Computed values

According to DFT-PBEsol, tetragonal Co6FeMn (P4/mmm, No. 123) (under an applied pressure of 6 GPa) has a density of electronic states g(E) within roughly 0.2 eV on either side of the Fermi level of 1.465 states/eV per atom, a spin polarization near the Fermi level of 37.30 % and a largest local magnetic moment (spin contribution) of 2.248 μB.

At the DFT (LDA) level, orthorhombic Al3Au2In (Fmm2, No. 42) shows a density of electronic states g(E) within roughly 0.2 eV on either side of the Fermi level of 0.352 states/eV per atom.

According to DFT-PBEsol, TiVMn2B2 (Fmm2) has a density of electronic states g(E) within roughly 0.2 eV on either side of the Fermi level of 0.841 states/eV per atom, a spin polarization near the Fermi level of 9.45 % and a largest local magnetic moment (spin contribution) of 0.330 μB.

According to WC, tetragonal CuPtSc2V2 (P4/mmm, No. 123) (under an applied pressure of 4 GPa) has a density of electronic states g(E) within roughly 0.2 eV on either side of the Fermi level of 0.905 states/eV per atom.

According to DFT-r2SCAN, hexagonal C3Mo2Nb (P-62m, No. 189) (under an applied pressure of 10 GPa) has a density of electronic states g(E) within roughly 0.2 eV on either side of the Fermi level of 0.340 states/eV per atom.

At the DFT-r2SCAN level, tetragonal CHf4N2 (I-4m2, No. 119) shows a density of electronic states g(E) within roughly 0.2 eV on either side of the Fermi level of 0.542 states/eV per atom.

At the DFT (LDA) level, hexagonal AlTe4V (P-6m2, No. 187) (at the lattice parameters of GaVTe4) shows a density of electronic states g(E) within roughly 0.2 eV on either side of the Fermi level of 0.794 states/eV per atom, a spin polarization near the Fermi level of -28.75 % and a largest local magnetic moment (spin contribution) of 0.673 μB.

According to rSCAN, TiTa2NbN4 (P2/m) (at 6 GPa) has a density of electronic states g(E) within roughly 0.2 eV on either side of the Fermi level of 0.416 states/eV per atom.

At the LAK level, tetragonal Au2Sc (I4/mmm, No. 139) (at the lattice parameters of ScCu2) shows a density of electronic states g(E) within roughly 0.2 eV on either side of the Fermi level of 0.259 states/eV per atom and a mean Fermi velocity ⟨vF⟩ of 6.870 10⁵ m/s.

At the PBE+rVV10L level, body-centered cubic Ag shows a density of electronic states g(E) within roughly 0.2 eV on either side of the Fermi level of 0.286 states/eV per atom, a mean Fermi velocity ⟨vF⟩ of 13.66 10⁵ m/s, an elastic stiffness c11 of 92.51 GPa, an elastic stiffness c12 of 101.7 GPa and an elastic stiffness c44 of 59.30 GPa.

At the DFT-PBE level, tetragonal O6RuSr2Ti (I4/m, No. 87) (+1% (001) biaxial strain) shows a density of electronic states g(E) within roughly 0.2 eV on either side of the Fermi level of 0.249 states/eV per atom, a spin polarization near the Fermi level of -79.82 %, a largest local magnetic moment (spin contribution) of 1.373 μB, a strain energy of 2.147 meV/atom and a mean in-plane stress (negative in compression) of 3.002 GPa.

According to DFT-PBE, Fe6CoPt (P4/mmm) (-3.6% uniaxial strain along [110], other dimensions held) has a density of electronic states g(E) within roughly 0.2 eV on either side of the Fermi level of 0.631 states/eV per atom, a spin polarization near the Fermi level of -42.16 %, a largest local magnetic moment (spin contribution) of 2.705 μB, a strain energy of 14.06 meV/atom and a uniaxial tensile stress (negative in compression) of -10.35 GPa.

At the WC level, Si2CGe (P3m1) (at 8 GPa) shows a density of electronic states g(E) within roughly 0.2 eV on either side of the Fermi level of 0.264 states/eV per atom.

According to TPSS, hexagonal Lu (P63/mmc, No. 194) has a density of electronic states g(E) within roughly 0.2 eV on either side of the Fermi level of 1.388 states/eV per atom and a mean Fermi velocity ⟨vF⟩ of 3.984 10⁵ m/s.

At the DFT-PBE level, orthorhombic N2VW (Amm2, No. 38) (-1.5% uniaxial strain parallel to [001]) shows a density of electronic states g(E) within roughly 0.2 eV on either side of the Fermi level of 0.474 states/eV per atom.

At the DFT-PBEsol level, cubic CoLa2O6Ti (Fm-3m, No. 225) (under an applied pressure of 16 GPa) shows a density of electronic states g(E) within roughly 0.2 eV on either side of the Fermi level of 0.230 states/eV per atom, a spin polarization near the Fermi level of 86.62 % and a largest local magnetic moment (spin contribution) of 0.822 μB. Measurements on CoLa2O6Ti (P21/c) at ambient pressure find an ordered moment of 2.88 μB (for Co, 1.5 K, neutron powder diffraction).

At the LAK level, trigonal N3Ta2V (P-3m1, No. 164) (under an applied pressure of 1.5 GPa) shows a density of electronic states g(E) within roughly 0.2 eV on either side of the Fermi level of 0.557 states/eV per atom.

According to DFT-r2SCAN, HfTaMoSi6 (P2) has a density of electronic states g(E) within roughly 0.2 eV on either side of the Fermi level of 0.264 states/eV per atom.

At the DFT-PBEsol level, W (Im-3m) shows a density of electronic states g(E) within roughly 0.2 eV on either side of the Fermi level of 0.459 states/eV per atom and a mean Fermi velocity ⟨vF⟩ of 7.970 10⁵ m/s.

According to DFT-PBEsol, antiperovskite Fe3MnN (remark: doubtful) has a density of electronic states g(E) within roughly 0.2 eV on either side of the Fermi level of 1.279 states/eV per atom.

At the DFT-PBE level, orthorhombic AgPt3 (Cmmm, No. 65) shows a density of electronic states g(E) within roughly 0.2 eV on either side of the Fermi level of 0.870 states/eV per atom.

At the DFT (LDA) level, hexagonal CSi (P-6m2, No. 187) (initial structure: WC type) shows a density of electronic states g(E) within roughly 0.2 eV on either side of the Fermi level of 0.297 states/eV per atom and a mean Fermi velocity ⟨vF⟩ of 10.56 10⁵ m/s.

At the DFT-PBEsol level, B2 AuZn (under an applied pressure of 8 GPa) shows a density of electronic states g(E) within roughly 0.2 eV on either side of the Fermi level of 0.226 states/eV per atom, a mean Fermi velocity ⟨vF⟩ of 14.86 10⁵ m/s and a melting point of 1142 K. Experimentally, AuZn (Pm-3m) at ambient pressure has a melting point of 1031 K.

According to TPSS, tetragonal Cl2CuO2Pb2 (I4/mmm, No. 139) (at the lattice parameters of Ca2CuO2Cl2) has a density of electronic states g(E) within roughly 0.2 eV on either side of the Fermi level of 0.131 states/eV per atom.

According to DFT-PBE, Ta2WS6 (Cm) (+2.25% biaxial strain in the (001) plane) has a density of electronic states g(E) within roughly 0.2 eV on either side of the Fermi level of 0.544 states/eV per atom.

At the DFT-r2SCAN level, orthorhombic Si4Ta2TiV (Pmm2, No. 25) shows a density of electronic states g(E) within roughly 0.2 eV on either side of the Fermi level of 0.415 states/eV per atom.

According to optB86b-vdW, rhombohedral HfMo3WZr (R3m, No. 160) (-3% (0001) biaxial strain) has a density of electronic states g(E) within roughly 0.2 eV on either side of the Fermi level of 0.499 states/eV per atom.

According to DFT (LDA), rhombohedral CuTi (R-3m, No. 166) has a density of electronic states g(E) within roughly 0.2 eV on either side of the Fermi level of 0.973 states/eV per atom and a mean Fermi velocity ⟨vF⟩ of 3.696 10⁵ m/s.

At the DFT-PBE level, BSi2N (Pmm2) shows a density of electronic states g(E) within roughly 0.2 eV on either side of the Fermi level of 0.179 states/eV per atom and a mean Fermi velocity ⟨vF⟩ of 8.103 10⁵ m/s.

At the DFT-r2SCAN level, Sr2HfRuO6 (I4/m) (+2% biaxial strain in the (001) plane, other dimensions held) shows a density of electronic states g(E) within roughly 0.2 eV on either side of the Fermi level of 0.276 states/eV per atom, a spin polarization near the Fermi level of -100 % and a largest local magnetic moment (spin contribution) of 1.484 μB.

According to DFT-PBE, rhombohedral AlIn4N3Sb2 (R3m, No. 160) (remark: doubtful) has a density of electronic states g(E) within roughly 0.2 eV on either side of the Fermi level of 0.234 states/eV per atom.

According to DFT-PBEsol, cubic BiTl (Pm-3m, No. 221) has a density of electronic states g(E) within roughly 0.2 eV on either side of the Fermi level of 0.599 states/eV per atom.